DFT results

formula	space group	system	method	remark	result	experiment
Mo2N (dimolybdenum nitride)	R-3m	at 4 GPa	DFT-PBEsol	-	density of states within about 0.2 eV of the Fermi energy 0.556 states/eV per atom; ⟨vF⟩ 4.200 10⁵ m/s	-
Tl2MnCl5Br	I4mm	-	DFT-HSE06	-	wavenumber of the lowest-lying optical phonon at the Brillouin zone centre (negative if imaginary) 17.82 cm^-1	-
MgPb3SnS5	R3m	-3.6% uniaxial strain along [0001]	DFT (LDA)	-	energy difference ΔE with respect to the unstrained lattice 6.090 meV atom⁻¹; stress along the uniaxial loading direction (positive for tension) -2.305 GPa	-
Ta6Ag3Au	Amm2	-	SOGGA	-	cell volume per atom 17.0 Å³/atom	-
Cs2Na2TiTe4	C222	-	DFT-PBEsol	without LO-TO splitting	highest optical phonon frequency at Γ 284 cm^-1	-
CdPdNiIn	F-43m	-	SOGGA11	-	density of states within about 0.2 eV of the Fermi energy 0.533 states/eV per atom; ⟨vF⟩ 6.956 10⁵ m/s	-
K2Ca2BiAs	P4mm	-	MACE-MPA-0+D3(BJ) (machine-learned potential)	without LO-TO splitting	highest optical phonon frequency at Γ 199 cm^-1	-
IrPdGeSi	Pmn21	-	r2SCAN+rVV10	-	cell volume per atom 15.0 Å³/atom	-
ScHf3C2S2	P3m1	-	rev-vdW-DF2	-	density of states within about 0.2 eV of the Fermi energy 0.327 states/eV per atom	-
2H-tungsten(IV) sulfide	P6_3/mmc	-	evGW0@r2SCAN	-	theoretical Eg^dir 2.388 eV	smallest direct gap = 1.97 eV (spectroscopic ellipsometry)
BiSb3Se6	Pmn2_1	-	rVV10	-	maximum zone-centre phonon frequency ω_max of the modelled cell 199.2 cm^-1; mixing energy relative to Sb2Se3 and Bi2Se3 in the Pnma structure 1.308 meV atom⁻¹	-
Li2ZnSnS4	I-42m	-	PET-OMAD-S (machine-learned potential)	without LO-TO splitting	highest optical phonon frequency at Γ 387 cm^-1	-
TiSn3S5Se3	R3m	-	DFT-HSE06	-	cell volume per atom 24.1 Å³/atom	-
scheelite-type calcium molybdenum oxide	I4_1/a	-	RS-DDH	-	theoretical Eg^dir 5.796 eV	band gap = 3.79 eV (tetragonal scheelite, powder, UV-vis diffuse reflectance)
ScGaWO6	P-31c	-	r2SCAN+D3(BJ)-ATM	-	cell volume per atom 10.7 Å³/atom	-
Rb2MoCl4Br2	I4/mmm	-	PBEsol+SOC	-	magnetic moment 0.22 μB/atom	-